Simulation summary

The Be_Al defect in AlBaKTe₃ (space group Pnma) was studied in the study of a defect (r2SCAN+rVV10, against HSE06's band edges, with one trapped carrier's self-interaction removed), where its dopant formation energy at mid-gap equals 0.32 eV.
Within r²SCAN, Ta₄ScGe₃ (space group I4/mcm) is found to have an average volume per atom of 16.9 Å³/atom.
Within r²SCAN, the (211) facet of AlCoAcLaO₆ (space group F-43m) (no spin) is found to have a surface energy of 1.78 J m-2.
Pb₄InZr₂₇Ba₄ (space group P4/mmm) was studied in r²SCAN, where its E_f equals -0.14 eV atom⁻¹.
BiCs₃Te₃ (space group P2₁3) was studied in r2SCAN+rVV10, where its net magnetization equals 0.00 μB/atom.
Within r²SCAN, Mo₆SnS₈ Chevrel phase is found to have a theoretical density of 5.57 g/cm3, an energy relative to competing phases of 29 meV/atom, a crystal binding energy relative to isolated atoms of 4.80 eV atom⁻¹ and a DOS(E_F) of 0.70 per eV per atom.
Within r²SCAN, the (001) facet of Sc₂Zn₂Sr₃As₂O₅ (space group I4/mmm) (remark: may be polar) is found to have a surface energy of 1.05 J m-2.
Measurements on CuAl2 (I4/mcm) find a volume of 14.96 Å³/atom (diffraction). Within PBEsol, khatyrkite (copper dialuminide) is found to have an average volume per atom of 14.4 Å³/atom.
Y4Sc3S8 (space group R-3m) was studied in r²SCAN, where its E_f equals -2.26 eV atom⁻¹.
Within r²SCAN, Pd₈Os₈Ti₃Hf₉ (space group C2/m) is found to have an average volume per atom of 16.4 Å³/atom.
Within r²SCAN, Au₃K₂Te₃ (space group R32) is found to have a theoretical density of 6.14 g/cm3, an energy relative to competing phases of 62 meV/atom, a crystal binding energy relative to isolated atoms of 2.89 eV atom⁻¹ and a DOS(E_F) of 0.18 per eV per atom.
Within r²SCAN, the (11-24) facet of Mo₂N₃ (space group P6₃/mcm) is found to have a surface energy of 1.45 J m-2.